DFT results

- Ta4VB5 (Cmcm): DFT-PBE net magnetic moment 0.00 μB/atom
- Y4Fe4Co12B3C (P-6m2): DFT-r2SCAN (remark: the magnetic order is undecided) largest atomic moment 2.96 μB, magnetisation 0.00 T, size of the spin polarisation at Fermi level 0.0 %, lead of parallel spins over the best other order -4 meV per magnetic atom
- NaCo3CrS5 (R3m): DFT-r2SCAN volume 17.9 Å³/atom
- CuCr4VS8 (P3m1): DFT-r2SCAN largest atomic moment 2.71 μB, magnetisation 0.00 T, lead of parallel spins over the best other order -4.1 meV per magnetic atom
- HfGe (Fm-3m): DFT-PBE formation energy -0.58 eV/atom
- EuCuScTe3 (Cmcm): r2SCAN+rVV10 volume 26.8 Å³/atom
- EuLuO2(OH)2 (P21/m): r2SCAN+rVV10 formation energy -2.67 eV/atom
- NaMgCd3P3 (R-3m): DFT-r2SCAN formation energy -0.41 eV/atom
- RbHgCl3 (R-3c): DFT-r2SCAN density 3.44 g/cm³, energy above competing phases 89 meV/atom, cohesive energy 2.35 eV/atom
- Ce2Be10C7 (I4/mmm): DFT-PBE net magnetic moment 0.00 μB/atom
- KZr2Se6 (Immm): r2SCAN+rVV10 net magnetic moment 0.00 μB/atom
- KAgSe (P-6m2): a fit to the RPA's screening (on r2SCAN's bands) inverse range of the screening 1.17 Å⁻¹
- KSrCl3 (R3c): r2SCAN+rVV10 volume 32.5 Å³/atom
- CsNiFeF6 (P-4m2): r2SCAN+U largest atomic moment 4.02 μB, magnetisation 0.00 T, lead of parallel spins over the best other order -43 meV per magnetic atom
- NiFeGaO4 (Imma): DFT-PBE largest atomic moment 3.41 μB, magnetisation 0.48 T, lead of parallel spins over the best other order -260 meV per magnetic atom
- Sr3Cr2O5 (Immm): DFT-r2SCAN volume 14.3 Å³/atom
- ErPtGe (Pnma): DFT-PBE density 12.49 g/cm³, energy above competing phases -139 meV/atom, states at Fermi level 0.41 per eV per atom
- Cs4Rb2Np2O9 (R-3m): DFT-r2SCAN density 6.00 g/cm³, cohesive energy 4.61 eV/atom
- Ni2MnF8 (P-1): r2SCAN+rVV10 volume 11.6 Å³/atom
- Li2MgGeSe4 (Pmn21): DFT-PBE net magnetic moment 0.00 μB/atom
- CrVCl2F4 (C2/c): r2SCAN+U largest altermagnetic splitting 0.21 eV, mean altermagnetic splitting 0.062 eV, lead of the best altermagnetic order over the best other 0.7 meV per magnetic atom
- Yb4Mg3Al (Im-3m): DFT-r2SCAN formation energy -0.16 eV/atom
- Mg2VB6 (R-3m): DFT-r2SCAN density 3.37 g/cm³, energy above competing phases 57 meV/atom, cohesive energy 5.36 eV/atom, states at Fermi level 0.15 per eV per atom
- KMn4NCl6 (P-421m): r2SCAN+U formation energy -1.43 eV/atom
- MgV2O6 (magnesium metavanadate) (I4/mmm), non-spin-polarized: r2SCAN+U calculated least direct gap 3.41 eV
- Ag2CoCrO4 (P-3m1): r2SCAN+U largest atomic moment 2.40 μB, magnetisation 0.00 T, lead of parallel spins over the best other order -21 meV per magnetic atom
- CuAlBr4 (copper(I) tetrabromoaluminate) (P-42c): DFT-r2SCAN shear modulus 8 GPa, Young's modulus 20 GPa
- HfCo3B2 (P6/mmm), compare: mixture: DFT-PBEsol volume in PBEsol 9.94 Å³ per atom, formation energy in PBEsol -0.649 eV per atom; vs experimental value: volume = 10.27 Å³/atom (diffraction)
- KCuThS3 (Cmcm): DFT-r2SCAN energy to give off solid S 1.48 eV per atom, mass that the first step gives off as S 3.7 %
- Cs3Fe4(PO4)4 (P1): DFT-r2SCAN (remark: the magnetic order is undecided) largest atomic moment 3.48 μB, magnetisation 0.00 T, size of the spin polarisation at Fermi level 2 %
- Be4BO4N (R3m): DFT-PBE formation energy -2.36 eV/atom
- Ca2PdWO6 (P21/c): DFT-r2SCAN density 6.35 g/cm³, energy above competing phases 121 meV/atom, cohesive energy 5.74 eV/atom